Calculations on CoTi (P-3m1) with DFT-PBEsol yield a volume of 13.3 Å³ per atom.
Calculations on a sheet of BiTaSe4 (-0.5% uniaxial strain in its plane, at right angles to a shortest lattice vector) with MS2 yield a density of states within about 0.2 eV of the Fermi level of 0.294 states/eV per atom.
Calculations on Y4P3F3 (P2/m) with SevenNet-0 (machine-learned potential) yield a volume of 22.2 Å³ per atom.
With PBE+D3(BJ), we obtain for ScInSiS (P3m1) a calculated band gap of 0.00 eV.
Calculations on WSi2 (P4/mmm) with DFT-PBE yield a density of states within about 0.2 eV of the Fermi level of 0.548 states/eV per atom.
Calculations on ScGa2AlO6 (Cm) with MACE-MPA-0 (machine-learned potential) yield a lowest optical phonon at the zone centre (negative if imaginary) of 104.1 cm⁻¹.
With DFT-PBEsol, we obtain for face-centered cubic iridium a density of states within about 0.2 eV of the Fermi level of 0.910 states/eV per atom.
Calculations on Ta2VN3 (P-6) (-2.25% biaxial strain in the (0001) plane) with DFT-PBEsol yield an energy relative to the unstrained cell of 23.64 meV/atom and a mean in-plane stress, positive in tension of -16.45 GPa.
With DFT-PBEsol, we obtain for In2Ga3Al3N8 (Pm) (+1% biaxial strain in the (100) plane) a calculated smallest direct gap of 1.422 eV.
Calculations on Zr2WHfSi4 (Pm) with SevenNet-0 (machine-learned potential) yield a lowest optical phonon at the zone centre (negative if imaginary) of 89.08 cm⁻¹.
Calculations on Ta2O5 (tantalum pentoxide) (C2/m) with PBE0 yield a calculated smallest direct gap of 5.515 eV. In the lab, Ta2O5 (Amm2) shows a band gap of 4.0 eV (powder, diffuse reflectance).
Calculations on CaF2-type cobalt disilicide with DFT (LDA) yield a lowest optical phonon at the zone centre (negative if imaginary) of 345.2 cm⁻¹.